Simulation summary

| crystal | space group | case | observed | method | remark | formation energy [eV atom⁻¹] |
|---|---|---|---|---|---|---|
| SnBiSbTe4 | - | 2D sheet | - | rev-vdW-DF2 | - | -0.16 |
| HfZrGeSiS2 | Pmm2, #25 | 1/1 superlattice | - | DFT-PBE | doubtful: it includes the strain energy of another functional's geometry | -1.16 |
| ZnSnSbAs | P-4, #81 | 2/2 superlattice | - | DFT-r2SCAN | - | -0.16 |
| TiCrN2 | P4/mmm, #123 | 1/1 superlattice | - | DFT-PBEsol | - | -1.22 |
| HfSeTe | - | 2D sheet | - | PBE+D3(BJ) | - | -0.95 |
| In2GaAlSb2As2 | Pmm2, #25 | 2/2 superlattice | - | PET-MAD-S 1.6 (machine-learned potential) | - | -0.31 |
| Co3Ni3N2 | P312, #149 | 2/2 superlattice | - | DFT-PBEsol | - | -0.06 |
| Ga2AlInN2As2 | P3m1, #156 | 2/2 superlattice | - | rSCAN | doubtful: it includes the strain energy of another functional's geometry | -0.11 |
| SrBaHf2O6 | P4/mmm, #123 | - | - | MS2 | doubtful: it includes the strain energy of another functional's geometry | -3.55 |
| SnZnSe2 | - | 2D sheet | - | DFT (LDA) | - | -0.27 |
| Hf2PtGa | Pmmm, #47 | - | - | LAK | doubtful: it includes the strain energy of another functional's geometry | -0.67 |
| alpha-FeSO4 | Cmcm | - | formation enthalpy = -932 kJ/mol (powder, 298.15 K, enthalpy of solution) | DFT-PBE | - | -1.23 |
| Fe2CoNiB4 | Pm, #6 | 1/1 superlattice | - | DFT-PBE | - | -0.35 |
| LaCeCl6 | P-6, #174 | - | - | DFT-PBEsol | doubtful: it includes the strain energy of another functional's geometry | -2.39 |
| HfSTe | - | 2D sheet | - | PET-MAD-S 1.6 (machine-learned potential) | doubtful: it includes the strain energy of another functional's geometry | -1.37 |
| Pt2NiPdGe2Si2 | Pm, #6 | 2/2 superlattice | - | MACE-MPA-0 (machine-learned potential) | - | -0.51 |